Calculations on tin in Fm$\bar{3}$m with GGA-PBE yield a Drude plasma energy (mean over directions) of 10.65 eV and a resistivity times mean free path, ρλ (mean over directions) of 6.573 10⁻¹⁶ Ω m².

With GGA-PBEsol, we obtain for fcc silver a Drude plasma energy (mean over directions) of 9.224 eV and a resistivity times mean free path, ρλ (mean over directions) of 8.329 10⁻¹⁶ Ω m². When it is measured, the plasma energy is 9.2 eV (optical constants).

With vdW-DF-cx, we obtain for Pd in Fm-3m a Drude plasma energy (mean over directions) of 7.322 eV and a resistivity times mean free path, ρλ (mean over directions) of 4.191 10⁻¹⁶ Ω m². In the lab, it shows a plasma energy of 6.5 eV (crystalline, Drude fit).

With GGA-PBEsol, we obtain for hcp iridium a Drude plasma energy (mean over directions) of 9.342 eV, a Drude plasma energy (in the basal plane) of 8.626 eV, a Drude plasma energy (along c) of 10.63 eV, a resistivity times mean free path, ρλ (mean over directions) of 3.842 10⁻¹⁶ Ω m², a resistivity times mean free path, ρλ (in the basal plane) of 4.879 10⁻¹⁶ Ω m² and a resistivity times mean free path, ρλ (along c) of 2.697 10⁻¹⁶ Ω m². Experiment gives Ir (Fm-3m) a product of resistivity and mean free path of 3.8 10⁻¹⁶ Ω m² (film, 295 K, by Fuchs' model, Fuchs-Sondheimer fit of resistivity against thickness).

Calculations on fcc platinum with TPSS yield a Drude plasma energy (mean over directions) of 8.661 eV and a resistivity times mean free path, ρλ (mean over directions) of 3.583 10⁻¹⁶ Ω m². Experiment gives it a plasma energy of 5.15 eV (Drude fit by eye to infrared optical constants).

With GGA-PBE, we obtain for intermetallic SnPb in P4/mmm (3 + 3 superlattice) a Drude plasma energy (mean over directions) of 8.707 eV, a Drude plasma energy (in the basal plane) of 8.965 eV, a Drude plasma energy (along c) of 8.166 eV, a resistivity times mean free path, ρλ (mean over directions) of 8.369 10⁻¹⁶ Ω m², a resistivity times mean free path, ρλ (in the basal plane) of 7.862 10⁻¹⁶ Ω m² and a resistivity times mean free path, ρλ (along c) of 9.610 10⁻¹⁶ Ω m².

Calculations on titanium aluminide in P$\bar{6}$m2 (1 + 1 superlattice) with GGA-PBEsol yield a Drude plasma energy (mean over directions) of 4.702 eV, a Drude plasma energy (in the basal plane) of 5.150 eV, a Drude plasma energy (along c) of 3.647 eV, a resistivity times mean free path, ρλ (mean over directions) of 7.676 10⁻¹⁶ Ω m², a resistivity times mean free path, ρλ (in the basal plane) of 6.511 10⁻¹⁶ Ω m² and a resistivity times mean free path, ρλ (along c) of 11.95 10⁻¹⁶ Ω m².

With DFT-LDA, we obtain for intermetallic AgPt in P4/mmm (1 + 1 superlattice) a Drude plasma energy (mean over directions) of 6.926 eV, a Drude plasma energy (in the basal plane) of 7.651 eV, a Drude plasma energy (along c) of 5.182 eV, a resistivity times mean free path, ρλ (mean over directions) of 8.222 10⁻¹⁶ Ω m², a resistivity times mean free path, ρλ (in the basal plane) of 6.672 10⁻¹⁶ Ω m² and a resistivity times mean free path, ρλ (along c) of 15.35 10⁻¹⁶ Ω m².